Q: What does PBE give for CuO [P42/mmc]?
A: The volume is 11.2 Å³/atom.
In the lab, CuO (C2/c) shows a volume of 10.13 Å³/atom (diffraction).

Q: What does PBE give for Ga2AlP3 [P3m1]?
A: The elastic constant C33 is 162.9 GPa and the elastic constant C44 is 44.15 GPa.

Task: estimate the PBE+U result for Gd2FeRh5B2 [P4/mbm].
Answer: calculated gap between filled and empty bands at the mesh's k-points, which can be wider than the band gap (0 if under 0.1 eV) 0.00 eV

Q: What does PBEsol give for La2PbSnO6 [R-3]?
A: The lowest optical phonon at the zone centre (negative if imaginary) is 78.47 cm⁻¹, the mean electronic relative permittivity is 5.196, the long-wavelength refractive index (mean over directions) is 2.280 and the birefringence (extraordinary less ordinary index) is -0.198.

Q: What does PBE give for PtCoB2 [Pmn2_1] (on the lattice of FeCoB2)?
A: The mean distance to the nearest neighbour is 1.919 Å and the mean distance from the Pt site to its 7 nearest neighbours is 2.246 Å.

Task: estimate the PET-OMat-S (machine-learned potential) result for MgZn3O4 [P3m1] (-2.4% biaxial strain in the (11-20) plane).
Answer: volume 12.1 Å³/atom

Task: estimate the PBEsol result for HgZnGaAs2 [P2/m].
Answer: density of states within about 0.2 eV of the Fermi level 0.361 states/eV per atom

Task: estimate the HSEsol result for ScPO4 [I-4] (+2.4% biaxial strain in the (001) plane, other dimensions held).
Answer: calculated smallest direct gap 6.664 eV

Task: estimate the MACE-MPA-0 (machine-learned potential) result for Mn2FeZnC [P4/mmm] (remark: without LO-TO splitting).
Answer: highest zone-center phonon 683 cm-1

Q: What does PET-MAD-S 1.6 (machine-learned potential) give for W2MoSi6 [C2/m] (-0.75% biaxial strain in the (001) plane)?
A: The volume is 13.2 Å³/atom.

Task: estimate the PBEsol result for BaGa2HfO6 [I-42m].
Answer: hole mass (harmonic mean over directions) 1.015 m_e

Q: What does PBEsol give for CaCo2O4 [Pnma] (+0.5% uniaxial strain along [100])?
A: The energy relative to the unstrained cell is 0.179 meV/atom and the uniaxial stress, positive in tension is 1.407 GPa.

Q: What does PBEsol give for PtCuAl5 [Cm]?
A: The formation energy is -0.33 eV/atom.

Task: estimate the LDA result for Cu4SbAs [P4mm].
Answer: calculated band gap 0.00 eV

Task: estimate the PW91 result for HfZrTiO6 [P3m1].
Answer: volume 10.5 Å³/atom

Task: estimate the LDA result for Ga2SiTe [P3m1].
Answer: volume 25.1 Å³/atom

Q: What does MACE-MPA-0 (machine-learned potential) give for Ge3C [P3m1]?
A: The elastic constant C44 is 35.88 GPa.

Q: What does PBE give for fluorite-type MgF2?
A: The volume is 10.4 Å³/atom.
Experiment gives MgF2 (P42/mnm) a volume of 10.87 Å³/atom (diffraction).

Q: What does LDA give for Ag2PbGeO4 [P-3m1] (at 2 GPa)?
A: The change in volume is -2.084 %.

Q: What does EAM (force field) give for TaWCo6 [P-6m2] (remark: without LO-TO splitting)?
A: The highest zone-center phonon is 299 cm-1.

Task: estimate the PBE result for CsGaRe2O6 [P4/mmm].
Answer: density of states within about 0.2 eV of the Fermi level 0.567 states/eV per atom, spin polarisation near the Fermi level -14.43 % and largest spin moment on one atom 0.101 μB

Q: What does EAM (force field) give for Ti3Ag [Pm-3m] (+2% biaxial strain in the (001) plane)?
A: The volume is 18.1 Å³/atom.
In the lab, unstrained Ti3Ag (P4/mmm) shows a volume of 17.31 Å³/atom (diffraction).

Q: What does PET-OMat-S (machine-learned potential) give for δ-WN [P-6m2]?
A: The shear modulus (Hill average) is 136.8 GPa, the Young's modulus (Hill average) is 365.7 GPa, the elastic constant C11 is 635.0 GPa, the elastic constant C12 is 232.0 GPa, the elastic constant C13 is 266.6 GPa and the elastic constant C33 is 563.0 GPa.
Experiment gives WN (phase not stated) a Young's modulus of 390 GPa (single crystal).

Q: What does r2SCAN give for TiW [Cmmm]?
A: The volume is 16.0 Å³/atom.

Task: estimate the GFN1-xTB (tight binding) result for GaInN2 [P-4m2] (at 1.5 GPa).
Answer: volume 14.6 Å³/atom

Task: estimate the PBE+D3(BJ) result for InGaS2 [P-6m2] (remark: without LO-TO splitting).
Answer: highest zone-center phonon 343 cm-1

Q: What does PBEsol give for CrSb [F-43m] (at 10 GPa)?
A: The density is 6.000 g/cm³, the mean distance to the nearest neighbour is 2.500 Å and the shortest distance from Cr to another atom is 2.500 Å.
Experimentally, CrSb (P63/mmc) at ambient pressure has a density of 7.11 g/cm³.

Q: What does PBE0 give for FeGa3 [P42/mnm] (+2.4% biaxial strain in the (001) plane)?
A: The calculated band gap is 1.41 eV.

Task: estimate the MS2 result for SnGe2SiO8 [C2/m] (+1% biaxial strain in the (001) plane).
Answer: hole mass (harmonic mean over directions) 1.434 m_e

Task: estimate the r2SCAN result for NaCl-type AlSb.
Answer: formation energy 0.04 eV/atom
Experimentally, AlSb (zincblende, F-43m) has a formation enthalpy of -50.2 kJ/mol, or -0.26 eV/atom (300 K).

Q: What does r2SCAN+rVV10 give for 1T-HfSe2 [P-3m1] (-1% uniaxial strain along [11-20])?
A: The volume is 25.0 Å³/atom.

Q: What does r2SCAN give for alpha-MnTe [P6_3/mmc] (spins ferromagnetic)?
A: The calculated band gap is 0.00 eV.
Measurements on MnTe (NiAs type, P63/mmc) find an optical gap of 1.3 eV (approximate value).